DFT results

| formula | space group | system | method | remark | result | expt. |
|---|---|---|---|---|---|---|
| tetragonal CsBaBi | P4/nmm, No. 129 | - | r²SCAN | - | volume 55.7 Å³ per atom | - |
| Sr3Sc2Ir2O12 | P42/n | (101) surface | r²SCAN | - | surface energy 1.32 J/m² | - |
| orthorhombic PdSe₂ | - | - | r²SCAN | - | volume 23.1 Å³ per atom | volume 21.20 Å³/atom (diffraction) |
| monoclinic Nb₆V₃O₁₁ | C2/m, No. 12 | - | r²SCAN+U | - | largest atomic moment 2.16 μB; magnetisation 0.00 T; lead of parallel spins over the best other order -175 meV per magnetic atom | - |
| TlBiO2 | C2/c | - | DD-RSH-CAM with spin-orbit coupling | - | calculated excess of the least direct gap over the band gap by DD-RSH-CAM 1.06 eV | - |
| (111)-oriented orthorhombic RuBeSi surface | Fdd2, No. 43 | - | r²SCAN | may be polar | surface energy 2.63 J/m² | - |
| orthorhombic Ba₂GaPSe₂ | Pnma, No. 62 | - | r²SCAN | - | volume 29.6 Å³ per atom | - |
| cubic Ag₃PO₄ | - | - | HSE | - | calculated band gap 1.77 eV | - |
| orthorhombic LiInSb₄ | Pnma, No. 62 | - | r²SCAN | - | magnetic moment 0.00 μB per atom | - |
| orthorhombic YFeB₄ | Pbam, No. 55 | - | r²SCAN | - | density 5.43 g/cm³; energy above competing phases -21 meV/atom; cohesive energy 6.18 eV/atom; states at Fermi level 0.20 per eV per atom | - |
| CrB-type YGe | Cmcm | - | phonons alone in r²SCAN, at 300 K | - | mean free path of electrons at 300 K in r2SCAN 7.5 nm | - |
| (11-23)-oriented trigonal NF₃ surface | P-3, No. 147 | - | r²SCAN+rVV10 | - | surface energy 0.06 J/m² | - |
| MnNi2 | I41/amd | - | r²SCAN | - | density 8.29 g/cm³; energy above competing phases 40 meV/atom; cohesive energy 4.37 eV/atom; states at Fermi level 0.51 per eV per atom | - |
| trigonal Na₁₂Sr₂Ca(CN₂)₉ | P-3m1, No. 164 | - | r²SCAN | - | electronic permittivity 2.99; lowest optical vibration 71 cm⁻¹; highest vibration at Γ, with the longitudinal shift 2144 cm⁻¹; polar coupling factor 1/ε∞ − 1/ε0 0.232 | - |
| RbBaYSe3 | C2/m | - | r²SCAN | - | bulk modulus 39 GPa | - |
| (SF3)(BF4) | P213 | - | HSE | - | calculated band gap 7.73 eV | - |